DFT-PBEsol predicts that In₄Rh₃ (R3̄m, No. 166) has a calculated band gap of 0.0 eV.
mTASK gives Hf3PtS3Se5 (P3m1) (+2% biaxial strain in the (0001) plane) a calculated band gap of 1.1 eV.
DFT-r2SCAN predicts that HfCoCu₂Se₄ (I4̄2m, No. 121) has a calculated band gap of 0.5 eV.
optB88-vdW predicts that Al₂Mo₃Nb₂Ta (C2, No. 5) has a calculated band gap of 0.0 eV.
DD-PBE0 gives CaNaSCl (R3m) a calculated band gap of 5.4 eV.
GLLB-SC gives monoclinic TaBiBa₂O₆ (uniaxial strain ε = -2% along [001]) a calculated band gap of 4.2 eV. In the lab, TaBiBa2O6 (R-3) shows a band gap of 3.2 eV (film, 40 nm, optical absorption).
DFT-r2SCAN predicts that Zn₂Ni₃CdMg₂ (Immm, No. 71) has a calculated band gap of 0.0 eV.
CAM-B3LYP gives ZrSr₆O₈ (Fm3̄m, No. 225) (uniaxial strain ε = +1.5% along [111]) a calculated band gap of 8.3 eV.
DFT (LDA) gives PtSn₂S₆ (P3̄m1, No. 164) a calculated band gap of 0.5 eV.
DFT-HSE06 predicts that AlPt₃ (Pm3̄m, No. 221) (uniaxial strain ε = -2.25% along [111]) has a calculated band gap of 0.0 eV.
HISS+SOC gives ZrHf₂Ba₃O₉ (Cmmm, No. 65) a calculated band gap of 5.8 eV.
MS-B86bl predicts that Sn₃ZrS₈ (R3̄m, No. 166) has a calculated band gap of 0.8 eV.
DFT-PBEsol gives SnAuNi (I4/mmm, No. 139) (uniaxial strain ε = -0.75% along [100]) a calculated band gap of 0.0 eV.
DD-r²SCANH gives ZnBeS₂ (P4̄m2, No. 115) a calculated band gap of 4.6 eV.
HISS gives Zn₂HgMgTe₄ (P4̄m2, No. 115) a calculated band gap of 2.0 eV.
DFT-HSE06 gives Pb₅SnPt₆ (R32, No. 155) a calculated band gap of 0.0 eV.